HgPb4Se2Te3 (#160) / DFT (LDA) (remark: without LO-TO splitting) / top optical phonon 135 cm-1
CdFr2H4 (#139), shear strain of +5.4% between the [001] and [110] directions / HISS / theoretical band gap 2.57 eV
ZrRh2Ni (P4/mmm) / DFT-r2SCAN / energy of formation -0.64 eV/atom
LaZn3Al (I4mm) / r2SCAN+rVV10 / volume 19.5 Å³/atom
ordered Sn0.125Si0.875 (#38) / DFT-r2SCAN / volume 21.7 Å³/atom
Al3As2In2Sb3 (#160) / r2SCAN+D4 / volume 28.7 Å³/atom
Cu2LaLuO2Se2 (#99), under biaxial strain of +2% in the (100) plane / DFT-r2SCAN (remark: without LO-TO splitting) / top optical phonon 490 cm-1
w-BN (P63mc) / PET-OMat-S (machine-learned potential) / volume 6.0 Å³/atom; vs observed: BN (F-43m): volume = 5.91 Å³/atom (diffraction)
Hf2NbO8Sn (#35) / DFT-PBEsol / lowest optical phonon at the zone centre (negative if imaginary) 93.35 cm⁻¹
CIn2Ru2Y (#123) / SevenNet-0 (machine-learned potential) / volume 18.1 Å³/atom
Ga2LaNiRh (#119) / DFT-HSE06 / bulk modulus 103 GPa
PbSeSnTe (#5) / DFT-PBEsol / energy of mixing from Pb2SeTe and Sn2SeTe in the Pmm2 structure 2.370 meV/atom
ordered Ga0.4Al0.6N (#139), shear strain of +1.2% between the [110] and [001] directions / DFT-HSE06 / theoretical band gap 3.38 eV; vs observed: Ga0.4Al0.6N (alloy, wurtzite, P63mc): band gap = 4.72 eV (film, 295 K, optical transmission)
Heusler AlCo2Nb (#225), shear strain of +3% between the [001] and [110] directions / DFT-r2SCAN / density of states within about 0.2 eV of the Fermi level 0.212 states/eV per atom / mean Fermi velocity 4.509 10⁵ m/s / spin polarisation near the Fermi level 99.96 % / largest spin moment on one atom 1.190 μB / energy relative to the unstrained cell 4.946 meV/atom / shear stress 4.043 GPa; vs observed: unstrained AlCo2Nb (Fm-3m): ordered moment = 0.67 μB (for Co)
Al2B2GaP5 (#8), uniaxial [010] strain of +4.5% / DSH / theoretical band gap 1.47 eV
BaCaIn2Mg2 (#164) / LAK / energy of formation -0.38 eV/atom
Nb3Te2 (#139) / r2SCAN+rVV10 / theoretical band gap 0.00 eV
AlCsSe3 (#9), under biaxial strain of +0.8% in the (001) plane / AM05 / volume 34.5 Å³/atom
AsPRh2Ti2 (#115) / PET-OMAD-S (machine-learned potential) (remark: without LO-TO splitting) / top optical phonon 329 cm-1
GeIrV (#216) / DFT-PBEsol / lowest optical phonon at the zone centre (negative if imaginary) 217.9 cm⁻¹ / birefringence (extraordinary less ordinary index) 0.000
Ca2GeN4Si (#82) / DFT-r2SCAN / mean electron mass 0.36 m_e
AlCsTe2 (#5) / DFT-PBEsol / lowest optical phonon at the zone centre (negative if imaginary) 19.84 cm⁻¹ / mean electronic relative permittivity 4.310 / long-wavelength refractive index (mean over directions) 2.076
MgO6P3Rb (#146) / DFT-PBEsol / static permittivity 6.4
BrCs3F2 (#164) / HISS / theoretical smallest direct gap 5.947 eV